Simulation summary

ordered Mg0.5Cd0.5Te [P-6m2], (4,4) superlattice by SG4 → mean density of states in a window of roughly ±0.4 eV centred on E_F 0.163 states/eV per atom
ordered Ta0.5Nb0.5V2 [F-43m] by PBEsol+DMFT → largest screened d-shell local moment in the paramagnetic phase 0.232 μ_B, largest instantaneous d-electron local moment 1.882 μ_B, quasiparticle mass renormalization 1.189
Sr2La2CoRh [Amm2], (1,1) superlattice by optB86b-vdW → theoretical bandgap 0.00 eV
CeSnO4 [R-3m], 2 + 2 superlattice by DFT (r2SCAN) → G_Hill 65.75 GPa, Young's modulus (Voigt–Reuss–Hill average) 177.7 GPa, polycrystalline Poisson's ratio ν (Hill average) 0.351, longitudinal sound speed in the polycrystalline material 6.256 km/s, polycrystalline transverse sound velocity 2.994 km/s, Debye temperature from elastic constants 435.7 K
Ga2TeSe, sheet, two layers, turned 180°, Se over a hollow by r²SCAN+D3(BJ) (remark: doubtful) → E_vac − E_CBM 3.67 eV
CsRbAgCuTe2 [P3m1], (1,1) superlattice by DFT (PBEsol) → CBM effective mass 0.07 mₑ
Cr3Mo3Ge2 [R-3], (2,2) superlattice by r²SCAN+rVV10 → formation enthalpy -0.01 eV atom⁻¹
Sr2AgPdAu8 [P-6m2], (1,1) superlattice by DFT (r2SCAN) → calculated density 12.95 g/cm3, avg. NN distance r_NN 2.878 angstrom
Cu3FeSe4 [P-43m] by hybrid DFT (HSE06) → net magnetic moment μ 0.38 Bohr magnetons per atom
PtAuAg2 [P-3m1], (3,3) superlattice by MACE-MPA-0 (machine-learned potential) → G_Hill 36.18 GPa, Young's modulus (Voigt–Reuss–Hill average) 99.43 GPa, polycrystalline Poisson's ratio ν (Hill average) 0.374, longitudinal sound speed in the polycrystalline material 3.495 km/s, polycrystalline transverse sound velocity 1.566 km/s, Debye temperature from elastic constants 204.1 K
3R-niobium diselenide [R3m] by DFT (LDA) → volume 20.4 Å3/atom; vs experimental value: volume = 21.62 Å³/atom (diffraction)
B1 niobium carbide by DFT (PBEsol) → mean density of states in a window of roughly ±0.4 eV centred on E_F 0.360 states/eV per atom